Ir₃CuZn₄ (I4/mmm, no. 139) by r2SCAN meta-GGA => volume per atom 13.3 Å³/atom
La₂Cu₄InAl₃ (P4̄m2, no. 115) by r2SCAN meta-GGA => volume per atom 19.4 Å³/atom
WNi4Pt5 (P4/mmm) by r2SCAN meta-GGA => volume per atom 13.6 Å³/atom
C₂₂H₂₂N₄ (P1̄, no. 2) by r2SCAN+rVV10 => volume per atom 8.7 Å³/atom [measured: volume = 9.10 Å³/atom (100 K, diffraction)]